* MoAlOCl4 [C2/m]: DFT-HSE06 (remark: doubtful) largest local spin magnetic moment μ_spin 0.550 μ_B
* Ru5IrNi3 [P31m]: TASK N(E) within ~0.2 eV of E_F 1.311 states/eV per atom
* TiZn6Rh [Fm-3m]: DFT-PBEsol (remark: doubtful) N(E) within ~0.2 eV of E_F 0.664 states/eV per atom
* MoWO3 [R3c]: DFT-HSE06 incompressibility 320 GPa
* Sr2BN2Br [R-3m]: DFT-r2SCAN a-axis length 4.126 angstrom, c 26.63 angstrom, ρ_calc 3.731 g cm⁻³, mean NN distance 2.060 angstrom; vs experiment: a = 4.117 Å (powder X-ray diffraction); Sr2BN2Br (trigonal): density = 3.77 g/cm³ (X-ray density)
* B2 PdCu [Pm-3m], 16 GPa: DFT-HSE06 (remark: without LO-TO splitting) highest Γ-point phonon frequency 247 1/cm
* ordered CsAgZn0.5Hg0.5Se2 [C222]: PET-MAD-S 1.6 (machine-learned potential) (remark: doubtful: the cell and its end members may not have kept one structure) ΔE_mix vs. I-4m2 CsAgHgSe2 and I-4m2 CsAgZnSe2 -15.13 meV atom⁻¹
* ordered BaS0.5Se0.5 [R3m]: DFT-r2SCAN ρ_calc 4.605 g cm⁻³, mean NN distance 3.237 angstrom, a-axis length 4.516 angstrom, c 23.62 angstrom, average of the 6 shortest interatomic distances from the Ba site 3.268 angstrom
* In2Al2N3As [Cmm2]: DFT-HSE06 atomic volume 15 Å3/atom
* BeMgCd2Te4 [Cm]: DFT-r2SCAN hole effective mass (harmonic mean over directions) 0.315 mₑ, highest Γ-point phonon frequency of the simulation cell 423.5 1/cm, ΔE_mix vs. Cm BeCd3Te4 and Cm BeMg3Te4 3.956 meV atom⁻¹
* ordered KSe0.75S0.25 [P3m1]: DFT-HSE06 (remark: doubtful: it includes the strain energy of another functional's geometry) ΔE_mix vs. P63/mmc KS and P63/mmc KSe 6.151 meV atom⁻¹
* Pb2HfO4 [P42/mbc]: DFT-r2SCAN hole effective mass (harmonic mean over directions) 0.999 mₑ
* MgScZnSn [F-43m]: HISS (remark: without LO-TO splitting) highest Γ-point phonon frequency 204 1/cm
* MgTe (magnesium telluride) [R3m], +0.5% (0001) biaxial strain: MS2 calculated direct band gap 3.071 eV; vs experiment: unstrained MgTe (F-43m): band gap = 3.5 eV (quoted in the Experimental column of Table 1)
* WNb2C3 [Amm2]: DFT-PBEsol incompressibility 322 GPa
* orthorhombic antimony selenide: B3PW91 calculated bandgap energy 2.0 eV; vs experiment: band gap = 1.2 eV (orthorhombic, 0 K, approximate)
* ordered Pb2SnSe0.5S0.5Te2 [C2]: r²SCAN+rVV10 (remark: doubtful: the cell and its end members may not have kept one structure) ΔE_mix vs. Imm2 Pb2SnSeTe2 and Imm2 Pb2SnSTe2 0.171 meV atom⁻¹
* RbMgSb [P4/nmm]: DFT (LDA) calculated bandgap energy 1.0 eV
* Mo2SeTe3 [Pm], -1.5% uniaxial strain along [100]: DFT (LDA) N(E) within ~0.2 eV of E_F 0.329 states/eV per atom, strain-induced change in total energy 1.556 meV atom⁻¹, axial stress under uniaxial loading (tensile positive) -1.512 GPa
* Li7O2I3 [I4/mmm]: PET-OMat-S (machine-learned potential) isotropic shear modulus μ (Hill approximation) 11.17 GPa, Hill Young's modulus E_H 28.09 GPa, elastic constant C11 50.64 GPa, elastic constant C12 18.50 GPa, elastic constant C13 7.60 GPa, elastic constant C33 22.83 GPa
* hexagonal zirconium monoxide [P-62m], +3.6% shear deformation between [0001] and [1-100]: DFT-HSE06 lowest zone-centre optic mode frequency (negative when imaginary) 193.8 1/cm
* ordered LiZnAs0.5P0.5 [Cm], +2.4% strain applied along the [100] axis: DFT-r2SCAN a-axis length 15.34 angstrom, lattice parameter b 4.052 angstrom, c 7.062 angstrom, ρ_calc 4.328 g cm⁻³, mean NN distance 2.493 angstrom, shortest Zn–X distance (X in the first shell) 2.417 angstrom
* ordered Cd0.5Zn0.5SiP2 [I-4]: DFT-PBEsol hole effective mass (harmonic mean over directions) 0.334 mₑ, isotropic shear modulus μ (Hill approximation) 46.96 GPa, Hill Young's modulus E_H 119.4 GPa, elastic constant C11 131.8 GPa, elastic constant C12 62.59 GPa, elastic constant C13 67.65 GPa
* AlBNP [P3m1], -2% uniaxial strain along [1-100]: DFT-PBEsol lowest zone-centre optic mode frequency (negative when imaginary) 176.6 1/cm, lattice thermal conductivity at 300 K, averaged over x, y and z 206.9 W/(m K), κ_ph(300 K) perpendicular to the c axis 247.2 W/(m K), κ_ph ∥ c at 300 K 126.5 W/(m K), isotropic average of the lattice thermal conductivity tensor at 300 K in the absence of isotopic disorder 211.7 W/(m K)
* ScPt [Cmcm]: SevenNet-l3i5 (machine-learned potential) lowest zone-centre optic mode frequency (negative when imaginary) 63.80 1/cm
* Ti2TaAl5 [Pmmm]: vdW-DF-cx formation energy from the elements -0.4 eV per atom
* Pb2Si3C4Ge [I-4m2], on the lattice of Sn2Si3C4Ge: DFT-PBEsol lowest zone-centre optic mode frequency (negative when imaginary) 63.10 1/cm
* Li2AlO2F [P-3m1]: PET-OMAD-S (machine-learned potential) elastic constant C44 55.41 GPa, VRH Poisson's ratio 0.202, aggregate compressional wave velocity V_P 8.696 km/s, polycrystalline transverse sound velocity 5.317 km/s, θ_D from elastic constants 873.4 K
* MgZrCo [Cmcm]: optB88-vdW atomic volume 18 Å3/atom
* ScAl5N6 [P3m1]: DFT-PBEsol atomic volume 11 Å3/atom
* CsKPdCl4 [Pmmm], (001)-plane biaxial strain: +3%, cell clamped out of plane: PET-MAD-S 1.6 (machine-learned potential) strain-induced change in total energy 5.534 meV atom⁻¹, direction-averaged in-plane stress σ_ip (positive for tension) 0.820 GPa
* NaInGeO4 [I-4]: r²SCAN+rVV10 formation energy from the elements -1.8 eV per atom